Computed values

| compound | space group | case | lab value | method | remark | calculated band gap [eV] |
|---|---|---|---|---|---|---|
| TaMo3Se7Te | P3m1 | at 1.5 GPa | - | HSE06+D3(BJ) | - | 0.00 |
| cubic Li2S | - | - | - | DD-RSH-CAM | - | 5.29 |
| Sr2LaNbO6 | R-3, #148 | in the Ba2LaNbO6 lattice | - | hybrid DFT (HSE06) | - | 4.68 |
| TiPtSi | F-43m, #216 | +0.5% (001) biaxial strain | - | PBEsol+DMFT | - | 0.82 |
| Al2Ga2SbAs3 | Pmm2, #25 | +0.75% (001) biaxial strain | - | rSCAN | - | 0.81 |
| GaY2BP4 | Pm, #6 | in the GaIn2BP4 lattice | - | DFT-PBEsol | doubtful: this method may have relaxed the cell to another structure than the given one | 0.00 |
| ScAuAg | I4mm | +1% uniaxial strain along [110] | - | WC | - | 0.00 |
| Ta2CTe2 | R-3m, #166 | in the Ta2CSe2 lattice | - | HSE06+D3(BJ) | - | 0.00 |
| γ′-Ni3Al | - | ε = +2% along [001], all other strain components zero | unstrained Ni3Al (Cu3Au type, Pm-3m): band gap = 0 eV (a metal, no gap) | DFT-PBEsol | - | 0.00 |
| Mg2CdN2 | C2/m | - | - | hybrid DFT (HSE06) | - | 1.20 |
| SbGeSi6 | R3 | - | - | hybrid DFT (HSE06) | - | 0.00 |
| Ba2CdTeO6 | R-3, #148 | +1.2% (0001) biaxial strain | unstrained Ba2CdTeO6 (I4/m): band gap = 3.3 eV (powder, diffuse reflectance) | DD-RSH-CAM | - | 4.18 |
| InBPSb | R3m, #160 | -1% strain applied along the [0001] axis | - | DFT (LDA) | - | 0.47 |
| Hf4IrAu | P4/mmm, #123 | +1% strain applied along the [001] axis | - | hybrid DFT (HSE06) | - | 0.00 |
| SnSi7 | P-4m2, #115 | +1.2% (001) biaxial strain | - | PBE0 | - | 1.54 |
| K2P2SO5 | Imm2, #44 | - | - | HISS | - | 6.23 |
| BaCu4As2 | Cmmm | at 20 GPa | - | DFT (LDA) | - | 0.00 |
| Sc2InGaN4 | Amm2, #38 | -2.4% strain applied along the [100] axis | - | DFT-PBEsol | - | 1.39 |
| ZrPd3B | Pm-3m | - | - | PBEsol+SOC | - | 0.00 |
| Ga3AlSb4 | P-43m | at 4 GPa | - | DFT (r2SCAN) | - | 0.85 |
| Zr2TaRu6In3 | Cmmm | - | - | r2SCAN+SOC | - | 0.00 |
| Co2Zn2Ge | P-3m1, #164 | -2.4% strain applied along the [11-20] axis | - | DFT (LDA) | - | 0.00 |
| IrAg7 | Fm-3m, #225 | - | - | r2SCAN+SOC | - | 0.00 |
| SnGeO4 | P2/c, #13 | - | - | TASK | - | 3.32 |
| In2Al2As3Sb | R3m | - | - | hybrid DFT (HSE06) | - | 0.23 |
| Cd4SnGeO8 | C2/m, #12 | +1.5% (010) biaxial strain | - | HSE12 | - | 2.33 |
| NaAg3SiSe4 | P-43m, #215 | - | - | GW (G0W0 from HSE06) | - | 2.10 |
| Cu3AsS4 | P-43m, #215 | +1% strain applied along the [110] axis | unstrained Cu3AsS4 (Pmn21): band gap = 1.24 eV | hybrid DFT (HSE06) | doubtful | 0.37 |
| Mg2C3 | C2/m | - | - | r2SCAN+D4 | - | 1.88 |
| Ca2SnGeSe4 | P2/m, #10 | -1.5% (001) biaxial strain | - | hybrid DFT (HSE06) | - | 1.55 |
| Cu4SiGeTe6 | Cm, #8 | - | - | hybrid DFT (HSE06) | - | 0.00 |
| Mg2SnGeN4 | I-4, #82 | - | - | hybrid DFT (HSE06) | - | 3.00 |